DFT results

When omega-phase titanium is calculated with MEAM (force field) (remark: without LO-TO splitting), the highest phonon wavenumber at q = 0 (without LO–TO splitting) is 254 cm^-1.

We ran DFT-PBEsol on hexagonal cadmium selenide (remark: without LO-TO splitting) and found that its highest phonon wavenumber at q = 0 (without LO–TO splitting) is 184 cm^-1.

We ran BLYP on PbZnS₂ [No. 115] (remark: without LO-TO splitting) and found that its highest phonon wavenumber at q = 0 (without LO–TO splitting) is 256 cm^-1.

When Ti2CuGa [P4/mmm] is calculated with PET-OMAD-S (machine-learned potential) (remark: without LO-TO splitting), the highest phonon wavenumber at q = 0 (without LO–TO splitting) is 250 cm^-1.

We ran DFT-PBEsol on Ru₃Ni [No. 187] (remark: without LO-TO splitting) and found that its highest phonon wavenumber at q = 0 (without LO–TO splitting) is 285 cm^-1.

When LiIrGa₂ [No. 225] is calculated with DFT (LDA) (remark: without LO-TO splitting), the highest phonon wavenumber at q = 0 (without LO–TO splitting) is 386 cm^-1.

When hcp Ag [P63/mmc] is calculated with PET-MAD-S 1.6 (machine-learned potential) (remark: without LO-TO splitting), the highest phonon wavenumber at q = 0 (without LO–TO splitting) is 160 cm^-1.

When HfRuTi₂N₄ [No. 99] is calculated with DFT-PBEsol (remark: without LO-TO splitting), the highest phonon wavenumber at q = 0 (without LO–TO splitting) is 635 cm^-1.

When zirconium carbide [No. 225] (at the lattice parameters of TaC) is calculated with PET-OMAD-S (machine-learned potential) (remark: without LO-TO splitting), the highest phonon wavenumber at q = 0 (without LO–TO splitting) is 567 cm^-1.

When zinc-blende silicon carbide is calculated with DFT-PBEsol (remark: without LO-TO splitting), the highest phonon wavenumber at q = 0 (without LO–TO splitting) is 788 cm^-1. Experiment gives it a highest zone-centre phonon of 797.5 cm⁻¹ (3C (zinc blende), 292 K, FTIR reflectance).

When YAlN₂ [No. 156] is calculated with DFT-PBEsol (remark: without LO-TO splitting), the highest phonon wavenumber at q = 0 (without LO–TO splitting) is 705 cm^-1.

We ran PET-MAD-S 1.6 (machine-learned potential) on PdTe2 [P-3m1] (-1.2% biaxial strain in the (0001) plane) (remark: without LO-TO splitting) and found that its highest phonon wavenumber at q = 0 (without LO–TO splitting) is 179 cm^-1.

When ordered Ta₀.₅Nb₀.₅C [No. 164] is calculated with SevenNet-0 (machine-learned potential) (remark: without LO-TO splitting), the highest phonon wavenumber at q = 0 (without LO–TO splitting) is 572 cm^-1.

We ran DFT-PBEsol on trigonal magnesium antimonide (uniaxial [112̄0] strain of -0.5%) (remark: without LO-TO splitting) and found that its highest phonon wavenumber at q = 0 (without LO–TO splitting) is 246 cm^-1.

We ran DFT-PBEsol on boron thiophosphate [No. 82] (remark: without LO-TO splitting) and found that its highest phonon wavenumber at q = 0 (without LO–TO splitting) is 674 cm^-1.

When RuNiAl₂ [No. 123] is calculated with DFT-PBEsol (remark: without LO-TO splitting), the highest phonon wavenumber at q = 0 (without LO–TO splitting) is 387 cm^-1.